formula & space group & functional & result & experiment \\
\hline
LaCO & C2/m & r²SCAN & density 5.34 g/cm³; energy above competing phases 34 meV/atom; cohesive energy 6.92 eV/atom & - \\
calcium wolframate (CaWO₄) & I4₁/a & r2SCAN+U & volume 13.0 Å³/atom & volume = 13.02 Å³/atom (298 K, diffraction) \\
MgB4 & Pnma & DD-RSH-CAM & computed band gap 0.69 eV & - \\
Hf3Ni3Sb4 & I-43d & r2SCAN+rVV10 & density 10.87 g/cm³; energy above competing phases 25 meV/atom; cohesive energy 5.23 eV/atom & - \\
Ti₅RaO₁₁ & P2₁/c & r2SCANh, of the electrons alone, at long wavelengths & birefringence 0.065; refractive index 2.253 & - \\
ZrCuNaS₃ & Pnma & r²SCAN & density 3.79 g/cm³; energy above competing phases -16 meV/atom; cohesive energy 4.67 eV/atom & - \\
ZnHg₃Te₄ & I4̄2m & r2SCAN+rVV10 & magnetic moment 0.00 μB/atom & - \\
Li2Mn2Si2O7 & Ama2 & r2SCAN+U+rVV10 & volume 11.6 Å³/atom & - \\
Pd₃Nb₂Se₈ & Pbam & HSE & computed least direct gap 1.08 eV & - \\
Pd4Se & P-421c & r²SCAN & bulk modulus 149 GPa & - \\
FeV₃P₆O₂₄ & R3 & r2SCAN+U & free path beyond which half of the heat is carried at 300 K by the Boltzmann equation in r2SCAN+U 3.5 nm; share of the heat-carrying phonons' scattering that is by four-phonon collisions at 300 K by the Boltzmann equation in r2SCAN+U 26.0 % & - \\
Ga₃ZnY₄ & Im3̄m & r²SCAN & formation energy -0.60 eV/atom & - \\
Zr₇Ba₂O₁₆ & R3̄ & HSE & lattice thermal conductivity along a at 300 K by the Boltzmann equation in HSE06 4.34 W/(m K); lattice thermal conductivity along b at 300 K by the Boltzmann equation in HSE06 4.34 W/(m K); lattice thermal conductivity along c at 300 K by the Boltzmann equation in HSE06 5.69 W/(m K); free path beyond which half of the heat is carried at 300 K by the Boltzmann equation in HSE06 33.8 nm; mean lattice thermal conductivity with one isotope of each element at 300 K by the Boltzmann equation in HSE06 4.80 W/(m K); share of the heat-carrying phonons' scattering that is by four-phonon collisions at 300 K by the Boltzmann equation in HSE06 3.9 % & - \\
Al₃Ni₄Ta & P4/mmm & r2SCAN+rVV10 & density 8.30 g/cm³; energy above competing phases 47 meV/atom; cohesive energy 5.41 eV/atom; states at Fermi level 0.53 per eV per atom & - \\
antifluorite Rb2O & Fm-3m & r²SCAN & magnetic moment 0.00 μB/atom & - \\
Hg₃SeS₂(010) & Cc & r²SCAN & surface energy 0.20 J/m2 & - \\